With PBEsol, we obtain for RbScH₄ [I4̄m2] a harmonic mean of the directional hole effective masses of 0.735 m_0.
With LDA, we obtain for Cd₄HgS₅ [Imm2] ((001) in-plane biaxial strain of +3%, no out-of-plane cell relaxation) a harmonic mean of the directional hole effective masses of 0.133 m_0, a strain energy of 17.50 meV per atom and an avg. in-plane stress (+ = tension) of 3.585 GPa.
With PET-OMAD-S (machine-learned potential), we obtain for Sc3InN4 [R-3m] (at 15 GPa) an average volume per atom of 11 A^3/atom.
With PBE+D3(BJ), we obtain for Mg₂ZnCl₆ [C2/m] (biaxially strained by +1% in the (100) plane) a cell parameter a of 6.202 Å, a unit cell dimension b of 10.88 Å, a cell length c of 6.265 Å, a ρ of 2.728 g/cc, an average nearest-neighbor distance of 2.482 Å and a minimum first-shell coordination distance d_min of Mg of 2.493 Å.
Calculations on GeSiP₂ [Cm] (biaxially strained by +1.5% in the (010) plane) with WC yield a calculated E_gap of 0.0 eV.
Calculations on HfSnSe₄ [Imma] with PET-OMAD-S (machine-learned potential) (remark: without LO-TO splitting) yield a highest optical phonon frequency at Γ of 223 cm^-1.
Calculations on a 2D sheet of Pt₃TeS₂Se₃ (isotropic in-plane strain of +1%) with GFN1-xTB (tight binding) yield a strain energy of 1.642 meV per atom and a mean in-plane stress (σ_xx + σ_yy)/2 (negative in compression) of 0.663 N/m.
Calculations on Ti₂CTe₂ [I4/mmm] with rVV10 yield a bulk modulus K of 46 GPa.
With r2SCAN, we obtain for a 2D sheet of gallium telluride an ionization potential of 5.5 eV.
Calculations on Cu₂PF [P4̄m2] with PBEsol yield a wavenumber of the lowest-lying optical phonon at the Brillouin zone centre (negative if imaginary) of 28.24 cm^-1.
Calculations on TiVP₂ [Imm2] (biaxially strained by +0.8% in the (010) plane) with PBE yield a first-shell P bond distance (max.) of 2.499 Å and an ε_zz (z normal to the (010) plane) of -0.748 %.
Calculations on Ag₃Sb [Pmmn] with PBE yield an average DOS within approximately ±0.2 eV of the Fermi level of 0.252 states/eV per atom.
Calculations on ZrIr3Si3Ge [Pm] with PW91 (remark: doubtful: it includes the strain energy of another functional's geometry) yield a formation enthalpy of -0.5 eV/atom.
With PBEsol, we obtain for Pt4Au3Ag2Sn3 [P-3m1] (at 6 GPa) a volume change of -3.652 %.
Calculations on SiO2 [Cc] (-3.6% uniaxial strain along [010], other dimensions held) with r2SCAN yield an average nearest-neighbor distance of 1.608 Å, a minimum first-shell coordination distance d_min of Si of 1.604 Å and a first-shell Si bond distance (max.) of 1.618 Å.
Calculations on orthorhombic ZnGeN2 [Pna21] (-1.5% uniaxial strain along [010]) with PBE yield an average volume per atom of 12 A^3/atom. Experiment gives unstrained ZnGeN2 (Pna21) a volume of 11.40 Å³/atom (diffraction).
Calculations on D023-ZrGa₃ with rSCAN yield an average volume per atom of 17 A^3/atom.
Calculations on GeSi2N4 [P21/m] with LDA (remark: doubtful: it includes the strain energy of another functional's geometry) yield a formation enthalpy of -1.2 eV/atom.
Calculations on Tl6TeO6 [R-3] (+0.75% uniaxial strain along [1-100]) with PBE yield an average volume per atom of 24 A^3/atom.
With PBE, we obtain for Ni₂SiAl [P4/mmm] (remark: without LO-TO splitting) a highest optical phonon frequency at Γ of 350 cm^-1.
With PBEsol, we obtain for Pt3Li [Pm-3m] a ν (Hill average) of 0.300, a longitudinal sound velocity v_l (polycrystalline) of 4.425 km s⁻¹, a transverse acoustic velocity v_T in polycrystalline form of 2.365 km s⁻¹ and a Debye temperature from elastic constants of 326.2 K.
With PBE, we obtain for Nb₅N₆ [P6₃/mcm] an average volume per atom of 11 A^3/atom. Measurements on it find a volume of 11.02 Å³/atom (diffraction).
Calculations on a 2D sheet of tin monoxide (ΔL/L_0 = +2.25% along the in-plane direction orthogonal to a shortest lattice vector, other dimensions clamped) with PBE yield a strain energy of 1.649 meV per atom and a σ_2D (uniaxial, tensile positive) of 0.762 N/m.
Calculations on Tl₂Te₅ [I4/m] with rev-vdW-DF2 yield a c44 of 10.05 GPa and a ν (Hill average) of 0.235.
With PET-OMat-S (machine-learned potential), we obtain for orthorhombic nickel monosilicide [Pnma] (biaxially strained by +2% in the (001) plane) an average volume per atom of 12 A^3/atom. Measurements on unstrained NiSi (Pnma) find a volume of 12.15 Å³/atom (diffraction).
Calculations on a 2D sheet of GeSb₂SeTe₃ (isotropic in-plane strain of +1.5%) with PBEsol (remark: doubtful) yield an electron affinity of 5.1 eV.
Calculations on magnesium metagermanate [P4mm] (at 0.5 gigapascals) with PBE+D3(BJ) yield a cell parameter a of 3.489 Å, a cell length c of 4.660 Å, a ρ of 4.242 g/cc, an average nearest-neighbor distance of 1.865 Å, a minimum first-shell coordination distance d_min of Mg of 2.082 Å and a first-shell Mg bond distance (max.) of 2.082 Å. Experiment gives MgGeO3 (ilmenite, R-3) at ambient pressure a density of 4.97 g/cm³.
Calculations on a sheet of WTe2 (+1% uniaxial strain in its plane, at right angles to a shortest lattice vector) with MS2 yield an average DOS within approximately ±0.2 eV of the Fermi level of 0.167 states/eV per atom.
Calculations on Pb₂TeS [R3̄m] (biaxially strained by +1.5% in the (0001) plane) with r2SCAN yield a calculated E_gap of 0.9 eV.
Calculations on Hf₃ZrN₄ [C2/m] (uniaxial [010] strain of -3%) with r2SCAN yield an average DOS within approximately ±0.2 eV of the Fermi level of 0.280 states/eV per atom, a strain energy of 12.90 meV per atom and a uniaxial normal stress (compression negative) of -11.80 GPa.
Calculations on Ru₂CoAgAl₄ [R3̄m] with rSCAN yield an average DOS within approximately ±0.2 eV of the Fermi level of 0.392 states/eV per atom.
Calculations on defect chalcopyrite CdAl₂Te₄ [I4̄] (uniaxial [100] strain of -2%) with PBE0@PBE yield a calculated E_g (direct) of 2.967 eV.